TaV2W3 (P4/mmm) by r²SCAN → plasma frequency 6.90 eV, rms Fermi velocity 5.83 ×10⁵ m/s, resistivity times mean free path 6.86 ×10⁻¹⁶ Ω m², lowest plasma frequency 5.93 eV, highest plasma frequency 7.34 eV, resistivity times mean free path along best axis 6.02 ×10⁻¹⁶ Ω m²
SrNa2Br2Cl2 (C2/m) by HSE06 → theoretical band gap 5.37 eV
TiHg2RbBr8 (P-1) by r2SCAN+U+rVV10 → sizes of spin moments (with spin-orbit coupling, Ti) 0.86 μB
Bi2TbTl3S6 (C2/m) by r2SCAN+rVV10 shifted to the HSE06 gap → refractive index at long wavelengths 3.16, electronic permittivity 9.98, refractive index at 589 nm 3.79, birefringence at long wavelengths 0.041, birefringence at 589 nm 0.042, onset of direct absorption at 1 per μm 2.13 eV
SrCdGa3 (I-4m2) by r²SCAN → interband ε2 (0.5 eV) 36, interband ε2 (0.75 eV) 25, interband ε2 (1 eV) 20, interband ε2 (1.25 eV) 22, interband ε2 (1.5 eV) 20, interband ε2 (2 eV) 34
PtRhY2 (Amm2) by r²SCAN → bulk modulus 106 GPa
ZrCaNa2O4 (P2/m) by r²SCAN → distance to the next valence band 0.11 eV
titanium aluminum carbide 312 MAX phase by r²SCAN → shear modulus 138 GPa, Young's modulus 325 GPa, Poisson ratio 0.18, density 4.25 g/cm³, hydrostatic bulk modulus 167 GPa, universal anisotropy index 0.04; vs measured: shear modulus 124 GPa (295 K, pulse-echo ultrasound), Young's modulus 297 GPa, Poisson's ratio 0.2 (295 K, pulse-echo ultrasound), density 4.25 g/cm³ (hexagonal), bulk modulus 156 GPa (MAX phase)
Al2InAu7 (I4/mmm) by r²SCAN → theoretical band gap 0.00 eV
Rh2SnSb (Pmn21) by r²SCAN → colour CIELAB (L*) 77, colour CIELAB (a*) 0.00, colour CIELAB (b*) 5, colour CIELAB (C*) 5
La8As3SeS4 (R-3m) by r2SCAN+rVV10 → elastic constant (C11) 136 GPa, elastic constant (C12) 41.9 GPa, elastic constant (C13) 60.1 GPa, elastic constant (C33) 115 GPa, elastic constant (C44) 65.5 GPa, elastic constant (C14) -26.0 GPa
Cd2SeS (I-42d) by r2SCAN+rVV10 → distance to the next valence band 0.00 eV
EuCs2Cl5 (Pnma) by r2SCAN+rVV10 → site moments (Eu) 6.12 μB
AgYbSb (Pnma) by r²SCAN → shear modulus 26.9 GPa, Young's modulus 70.4 GPa, Poisson ratio 0.31, density 9.17 g/cm³, hydrostatic bulk modulus 60.4 GPa, universal anisotropy index 0.21
CrLi2NaF6 (R3) by r2SCAN+U → electron density of states mass 20 m_e, effective density of conduction states at 300 K 2.3e+21 per cm³, distance to the next conduction band of its spin 0.02 eV, distance to the conduction bottom of the other spin 0.85 eV, hole mass 22 m_e, hole density of states mass 25 m_e
Ru3La7 (Pnma) by r²SCAN → mean Bader charge (La) 0.86 e, mean Bader charge (Ru) -2.01 e
GaIrNiTa (I-4m2) by r²SCAN → states at the Fermi level 0.10 per eV per atom
CaPd12 (P6/mmm) by r²SCAN → plasma frequency 4.02 eV, rms Fermi velocity 2.91 ×10⁵ m/s, resistivity times mean free path 9.69 ×10⁻¹⁶ Ω m², lowest plasma frequency 4.02 eV, highest plasma frequency 4.03 eV, resistivity times mean free path along best axis 8.16 ×10⁻¹⁶ Ω m²
gadolinium trihydride (P63/mmc) by r²SCAN → log moment slope with log volume 0.01, hydrostatic bulk modulus 82.8 GPa; vs measured: GdH3 (hexagonal (hcp metal sublattice)): bulk modulus 80 GPa (pressure derivative fixed at 4, equation of state fit)
Zn2Cu2La3As4 (P-3m1) by r²SCAN → wavelength (dip in reflectance) 540 nm, reflectance (dip in reflectance) 38 %
Ba2SrFe2O6 (I4/mmm) by r2SCAN+U → electrons per atom (filled shells, Ba 5p) 5.9, band centre from the valence band top (filled shells, Ba 5p) -10.98 eV, electrons per atom (filled shells, Fe 3d) 5.8, band centre from the valence band top (filled shells, Fe 3d) -5.25 eV, electrons per atom (filled shells, O 2p) 5.3, band centre from the valence band top (filled shells, O 2p) -1.95 eV
Ag6PdCa2 (C2/m) by r²SCAN → states at the Fermi level per eV per atom of its element (Ca 3d) 0.37, states at the Fermi level per eV per atom of its element (Pd 4d) 0.14, states at the Fermi level per eV per atom of its element (Ag 4d) 0.034
CPO-27-Ni (C8H2Ni2O6) by r2SCAN+rVV10 → formation energy -0.58 eV per atom
Re2Gd2Si2B (C2/m) by r²SCAN → magnetisation 1.34 T, spin polarisation at Fermi level 9 %